With PBE0@PBE, we obtain for HfSiO₄ in Cmmm (under 3 GPa) a theoretical lowest direct bandgap of 4.523 eV. Calculations on AlGaAu₆H₁₂ in R3̄m (under 2 GPa) with rev-vdW-DF2 yield a mean atomic volume of 12.6 Å^3/atom. Calculations on MoTiSr₃O₇ in I4mm (uniaxial [100] strain of -0.8%) with PET-OMat-S (machine-learned potential) yield a mean atomic volume of 13.7 Å^3/atom. With rev-vdW-DF2, we obtain for Ge₂SbGaTe₅ in P3m1 (under 2 GPa) an average DOS within approximately ±0.2 eV of the Fermi level of 0.289 states/eV per atom. With PW91, we obtain for Cs2Ge2Cl3Br3 in P-4m2 an E_form of -1.43 eV/atom. Calculations on In₂MoCsF₆ in Fm3̄m with MACE-MPA-0 (machine-learned potential) (remark: without LO-TO splitting) yield a highest Γ-point phonon frequency of 475 cm-1. With PBEsol0, we obtain for Ga₄Te₂SeS in P3m1 (biaxially strained by +2.4% in the (0001) plane, cell otherwise fixed) (remark: doubtful: the step to a band edge, which was taken from another method's bands, may not hold here) a theoretical lowest direct bandgap of 1.003 eV. Calculations on dhcp Al in P63/mmc (started as P63/mmc) with PBEsol yield a mean atomic volume of 16.2 Å^3/atom. Experimentally, Al (Fm-3m) has a volume of 16.60 Å³/atom (diffraction).